Compound, Space group, System, measured, Theory, Remark, Result
K2Na3Br5, I4/mmm, -, -, PET-MAD-S 1.6 (machine-learned potential), -, atomic volume 30.4 Å³ per atom
Ca2TiSnO6, P4mm, -, -, DFT-PBEsol, without LO-TO splitting, highest optical phonon frequency at Γ 798 cm-1
cubic spinel CuRh2O4, -, P = 3 GPa, "CuRh2O4 (I41/amd) at ambient pressure: volume = 10.76 Å³/atom (295 K, diffraction)", DFT-PBEsol, -, atomic volume 10.7 Å³ per atom
AsNbSe4, Cmmm, using the SbNbSe4 cell parameters, -, DFT-PBE, -, density of states at the Fermi level 0.289 states/eV per atom
Re2AlB2, Cmmm, -, -, AM05, doubtful: it includes the strain energy of another functional's geometry, formation enthalpy -0.26 eV per atom
Ag5PS4Cl2, Amm2, "+3% strain along [001], no Poisson relaxation", -, DFT-PBEsol, -, average nearest-neighbor distance 2.329 Å; min. Ag–1NN distance 2.464 Å; longest center-to-vertex distance in the Ag coordination polyhedron 2.625 Å
HfPdSi4, Amm2, at 4 GPa, -, DFT-PBE, -, lattice parameter a 3.612 Å; b 3.896 Å; length of lattice vector c 12.90 Å; mass per unit volume 7.270 g/cm3; average nearest-neighbor distance 2.560 Å; average Pd-site bond length (10 nearest neighbors) 2.700 Å
SrZrSi2, Amm2, under biaxial strain of +0.5% in the (001) plane, -, DFT-PBE, -, calculated band gap 0.00 eV
TbYAl4, P6/mmm, under biaxial strain of -2.4% in the (11-20) plane, -, MACE-MPA-0 (machine-learned potential), -, atomic volume 20.1 Å³ per atom
SrAg2ZrSn2, R3m, under biaxial strain of -1.6% in the (0001) plane, -, DFT-PBEsol, -, atomic volume 24.5 Å³ per atom
Pb2SnTiO6, P4/mmm, -, -, DFT-r2SCAN, -, mass per unit volume 8.729 g/cm3; average nearest-neighbor distance 2.137 Å; lattice parameter a 4.016 Å; length of lattice vector c 7.985 Å; average Sn-site bond length (6 nearest neighbors) 2.028 Å
Mg2SO, P4/mmm, -1% biaxial strain in the (001) plane, -, PET-MAD-S 1.6+D3(BJ) (machine-learned potential), -, atomic volume 13.4 Å³ per atom